Calculated properties

When ordered WS$_{0.75}$Se$_{1.25}$ in P3m1 (P3m1 ordered phase, 15% dissimilar pairs) is calculated with PBE+D3(BJ), the formation energy is -0.69 eV per atom.

When IrIn$_2$ in Fddd (+0.8% biaxial strain parallel to (010)) is calculated with DFT (PBE), the density of states within about 0.4 eV of the Fermi level is 0.552 states/eV per atom, the energy relative to the unstrained cell is 1.383 meV/atom and the mean in-plane stress, positive in tension is 1.395 GPa.

We ran DFT (r2SCAN) on Ba3SnTi2O9 in P4/mmm and found that its formation energy is -3.13 eV per atom.

We ran DFT (PBEsol) on a 2D form of HfS$_3$ (at the lattice parameters of TiS$_3$) and found that its mean distance to the nearest neighbour is 2.319 Å, its height between the outermost atoms is 6.012 Å and its mean distance from the Hf site to its 8 nearest neighbours is 2.562 Å.

When antifluorite Mg$_2$C is calculated with hybrid DFT (HSE06), the computed band gap is 1.41 eV.

We ran DFT (PBE) on ordered Sn$_{0.5}$Ge$_{0.5}$S$_{0.5}$Te$_{0.5}$ in Cm (uniaxial strain ∥ [010]: -3%, transverse dimensions constant) and found that its energy relative to the unstrained cell is 6.268 meV/atom and its uniaxial stress, positive in tension is -2.465 GPa.

When rock-salt InAs in Fm-3m is calculated with DFT (LDA) (remark: without LO-TO splitting), the highest zone-center phonon frequency is 125 cm⁻¹. Experiment gives InAs (zinc blende, F-43m) a highest zone-centre phonon of 217.3 cm⁻¹ (300 K, Raman).

When ordered NaCuSe$_{0.5}$Te$_{0.5}$ in P4mm is calculated with DFT (PBEsol) (remark: without LO-TO splitting), the highest zone-center phonon frequency is 181 cm⁻¹.

When KScO$_2$ in R$\bar{3}$m (-1.5% axial strain in the [1$\bar{1}$00] direction) is calculated with DFT (PBEsol) (remark: without LO-TO splitting), the highest zone-center phonon frequency is 526 cm⁻¹.

When EuBi3 in P4/mmm (+1.5% biaxial strain in the (001) plane, other dimensions held) is calculated with DFT (PBEsol) (remark: doubtful: the k-mesh, or the interpolation on it, may be too coarse), the energy relative to the unstrained cell is 4.495 meV/atom and the mean in-plane stress, positive in tension is 1.531 GPa.

We ran DFT (PBE) on ferroelectric LiTaO$_3$ in R3c (+1.2% biaxial strain parallel to (0001)) (remark: doubtful) and found that its mean electron effective mass is 1.00 electron masses.

We ran DFT (PBE) on ordered Si$_{0.5}$Ge$_{0.5}$ in R$\bar{3}$m (uniaxial strain ∥ [11$\bar{2}$0]: +2%, transverse dimensions constant) and found that its mean distance to the nearest neighbour is 2.404 Å, its shortest distance from Ge to its first shell of neighbours is 2.438 Å and its longest distance from Ge to its first shell of neighbours is 2.504 Å.

We ran MACE-MPA-0 (machine-learned potential) on NbNi$_4$ in I4/m and found that its lowest optical phonon at the zone centre (negative if imaginary) is 157.5 cm⁻¹.

When Sr2SbVO6 in P4/mmm is calculated with DFT (PBEsol), the density of states within about 0.2 eV of the Fermi level is 0.248 states/eV per atom, the spin polarisation near the Fermi level is 71.00 % and the largest spin moment on one atom is 1.383 μB.

We ran DFT (PBE) on ordered Zn$_{0.5}$Cd$_{0.5}$Sn$_2$O$_3$ in Cm and found that its formation energy is -1.20 eV per atom.

When HfWO$_5$ in Amm2 is calculated with DFT (PBEsol), the density of states within about 0.2 eV of the Fermi level is 0.089 states/eV per atom.

We ran DFT (LDA) on Li3BN2 in I41/amd and found that its computed smallest direct gap is 3.232 eV.

We ran DFT (PBE) on antiperovskite ZnCNi$_3$ (+3% biaxial strain parallel to (001)) and found that its density of states within about 0.2 eV of the Fermi level is 0.831 states/eV per atom and its energy relative to the unstrained cell is 20.02 meV/atom.

We ran SevenNet-0 (machine-learned potential) on LaLuAl$_2$O$_6$ in I$\bar{4}$2m (at 6 GPa) (remark: without LO-TO splitting) and found that its highest zone-center phonon frequency is 768 cm⁻¹.

We ran DFT (r2SCAN) on TiSi in Cmmm (+1.5% biaxial strain parallel to (001)) (remark: without LO-TO splitting) and found that its highest zone-center phonon frequency is 362 cm⁻¹.

When Hf3ZrO8 in I-42m (-2.4% biaxial strain in the (100) plane) is calculated with DFT (PBE), the mean electron effective mass is 0.81 electron masses.

When a sheet of SnSe is calculated with DFT (PBE), the ionization potential is 4.25 eV.

When PbBeS2 in I4/mcm is calculated with DFT (PBE) (remark: without LO-TO splitting), the highest zone-center phonon frequency is 472 cm⁻¹.

When V$_2$RuFe in P4/mmm (+0.8% biaxial strain parallel to (100)) is calculated with DFT (PBE), the computed band gap is 0.00 eV.